At the PBEsol level, MnAu2Ga (space group Fm-3m) (+1.2% uniaxial strain along [110]) (remark: doubtful: the k-mesh, or the interpolation on it, may be too coarse) shows a σ (uniaxial, tension positive) of -0.145 GPa. According to AM05, rhombohedral ordered In₀.₂₅Al₀.₇₅P₀.₅As₀.₅ (space group R3m, no. 160) (P = 2 GPa) has a cell volume per atom of 22 Å³/atom. At the r²SCAN level, triclinic AlPTe₃Se (space group P1, no. 1) (remark: without LO-TO splitting) shows a highest-frequency Γ mode without LO–TO splitting of 387 cm-1. According to r²SCAN, monoclinic Sc₂Te₃ (scandium(III) telluride) (space group P2₁/m, no. 11) has a cell volume per atom of 31 Å³/atom. Experiment gives Sc2Te3 (Fddd) a volume of 29.41 Å³/atom (298 K, diffraction). At the vdW-DF2 level, tetragonal SrPdAuSi₂ (space group I4̄m2, no. 119) (+1.2% uniaxial strain parallel to [110]) shows a cell volume per atom of 21 Å³/atom. At the r²SCAN level, monoclinic Sc₃Hf₂ZrP₆ (space group C2/m, no. 12) shows a mean separation ⟨d⟩ between hafnium and its 6 closest neighbors of 2.626 Å and a mean separation ⟨d⟩ between zirconium and its 6 closest neighbors of 2.647 Å. At the r²SCAN level, tetragonal AcZn₂PN₄ (space group I4̄2m, no. 121) (+1.5% (100) biaxial strain) shows a softest optical mode frequency at q = 0 (negative if unstable) of 141.3 cm-1, an ε∞ (isotropic average) of 6.131 and a directionally averaged long-wavelength refractive index of 2.476. According to HISS, orthorhombic Ga₅AlN₆ (space group Cmmm, no. 65) has a calculated Eg of 2.6 eV. According to LC-ωPBE, Cd8S3SeTe4 (space group P3m1) has a calculated Eg of 5.6 eV. At the r²SCAN level, monoclinic RbTaSCl₄ (space group C2, no. 5) (-2% (010) biaxial strain) (remark: without LO-TO splitting) shows a highest-frequency Γ mode without LO–TO splitting of 502 cm-1. According to r²SCAN, monoclinic Rb₂KInI₄ (space group P2/m, no. 10) has a theoretical density of 3.663 g/cm^3, a mean nearest-neighbour (NN) spacing of 3.580 Å, a cell parameter a of 8.843 Å, a lattice parameter b of 5.108 Å, a unit-cell parameter c of 8.860 Å and a β angle of the conventional unit cell of 109.4 °. At the MS0 level, tetragonal BeZnSn₂As₄ (space group I4̄2m, no. 121) (remark: doubtful: it includes the strain energy of another functional's geometry) shows an E_f of -0.2 eV atom⁻¹. According to HISS, orthorhombic ordered Ta₀.₅Nb₀.₅PO₅ (space group Amm2, no. 38) has a me* of 2.09 m_0. According to PBEsol, tetragonal CdSb₂ (space group I4₁22, no. 98) ((110) in-plane biaxial strain of +1.5%, no out-of-plane cell relaxation) has a near-Fermi-level density of states (DOS, window half-width ≈ 0.2 eV) of 0.156 states/eV per atom, a strain energy of 3.827 meV atom⁻¹ and an avg. in-plane stress (+ = tension) of 1.270 GPa. At the optB88-vdW level, monoclinic In₅GaAsPSb₄ (space group Cm, no. 8) shows a calculated Eg of 0.0 eV. According to PET-OMAD-S (machine-learned potential), hexagonal Be₅Ti (space group P6/mmm, no. 191) has a bulk modulus B of 118 GPa.